LiBeAs (P4/nmm) / hybrid DFT (HSE06) / calculated min. direct gap 1.92 eV
GaAsO4·H2O (P-1) / hybrid DFT (HSE06) / calculated min. direct gap 4.90 eV
NbCoSn half-Heusler / hybrid DFT (HSE06) / calculated min. direct gap 1.68 eV
NaYMnWO6 (P21) / hybrid DFT (HSE06) / calculated min. direct gap 3.27 eV / calculated Eg^SOC 3.18 eV
orthorhombic LiMgPO4 (#62) / hybrid DFT (HSE06) / calculated min. direct gap 7.60 eV
MgB2C2 (Pnnm) / hybrid DFT (HSE06) / calculated min. direct gap 2.62 eV
rhombohedral YOF (R-3m) / hybrid DFT (HSE06) / calculated min. direct gap 6.64 eV [lab value: band gap = 7.2 eV (powder)]
monoclinic CsTe4 (#14) / hybrid DFT (HSE06) / calculated min. direct gap 0.90 eV / calculated Eg^SOC 0.77 eV
K2NaAs (P63/mmc) / hybrid DFT (HSE06) / calculated min. direct gap 0.80 eV
rhombohedral MgSnF6 (#148) / hybrid DFT (HSE06) / calculated min. direct gap 7.80 eV / calculated Eg^SOC 7.79 eV
triclinic Cs2Al2O(PO4)2 (#2) / hybrid DFT (HSE06) / calculated min. direct gap 6.81 eV / volumetric mass density 3.38 g/cc / energy relative to competing phases -52 meV/atom [lab value: Cs2Al2O(PO4)2 (triclinic): density = 3.502 g/cm³ (single crystal, calculated from X-ray cell)]
monoclinic YP5 (#11) / hybrid DFT (HSE06) / calculated min. direct gap 1.36 eV
hexagonal LaP3O9·3H2O (#174) / hybrid DFT (HSE06) / calculated min. direct gap 7.78 eV
trigonal InSiS3 (#162) / hybrid DFT (HSE06) / calculated min. direct gap 3.00 eV / volumetric mass density 3.13 g/cc / energy relative to competing phases 45 meV/atom
orthorhombic NaTlS3 (#36) / hybrid DFT (HSE06) / calculated min. direct gap 1.33 eV
monoclinic Ba2TiOF6 (#9) / DFT (r2SCAN) / calculated min. direct gap 4.45 eV
TlYS2 (R-3m) / hybrid DFT (HSE06) / calculated min. direct gap 3.27 eV / calculated Eg^SOC 1.93 eV / volumetric mass density 5.65 g/cc / energy relative to competing phases -27 meV/atom
orthorhombic CaZnO2 (#62) / r²SCANh / calculated min. direct gap 3.60 eV / volumetric mass density 4.83 g/cc / energy relative to competing phases 37 meV/atom
wolframite-type NiMoO4 / hybrid DFT (HSE06) / calculated min. direct gap 3.50 eV / volumetric mass density 5.73 g/cc / energy relative to competing phases 27 meV/atom [lab value: band gap = 1.7 eV (polycrystal, 295 K, optical reflectance edge)]
Mg2Ga2Se5 (P-3m1) / hybrid DFT (HSE06) / calculated min. direct gap 1.38 eV / calculated Eg^SOC 1.23 eV
tetragonal RbAlF4 (#127) / hybrid DFT (HSE06) / calculated min. direct gap 9.66 eV
tetragonal Mg2TeSe (#115) / hybrid DFT (HSE06) / calculated min. direct gap 2.82 eV / calculated Eg^SOC 2.56 eV
Ba2OI2 (Ibam) / hybrid DFT (HSE06) / calculated min. direct gap 4.36 eV
defect chalcopyrite ZnAl2Te4 / hybrid DFT (HSE06) / calculated min. direct gap 2.57 eV
tetragonal CuBe2GaTe4 (#82) / HSE06+D3 / calculated min. direct gap 1.90 eV / calculated Eg^SOC 1.31 eV / volumetric mass density 5.83 g/cc / energy relative to competing phases 11 meV/atom
tetragonal Zn2AsI (#122) / hybrid DFT (HSE06) / calculated min. direct gap 2.24 eV
CsI (Fm-3m) / r²SCAN+rVV10 / calculated min. direct gap 4.45 eV [lab value: CsI (Pm-3m): band gap = 6.2 eV]
monoclinic HfVO4 (#12) / hybrid DFT (HSE06) / calculated min. direct gap 3.18 eV
Sr2IrO5 (Pna21) / hybrid DFT (HSE06) / calculated min. direct gap 2.13 eV
ilmenite AgSbO3 / hybrid DFT (HSE06) / calculated min. direct gap 1.85 eV / calculated Eg^SOC 1.79 eV [lab value: optical gap = 2.5 eV (at room temperature, by spectroscopic ellipsometry, on a pressed pellet); AgSbO3 (Fd-3m): optical gap = 2.3 eV (at room temperature, by spectroscopic ellipsometry, on a polished pressed pellet)]
monoclinic TeSe3O9 (#9) / hybrid DFT (HSE06) / calculated min. direct gap 3.70 eV / calculated Eg^SOC 3.66 eV
monoclinic CuGaSeS (#9) / hybrid DFT (HSE06) / calculated min. direct gap 1.74 eV / calculated Eg^SOC 1.72 eV [lab value: CuGaSeS (I-42d): optical gap = 1.92 eV (absorption), band gap = 2.08 eV (experimental value quoted from Samanta)]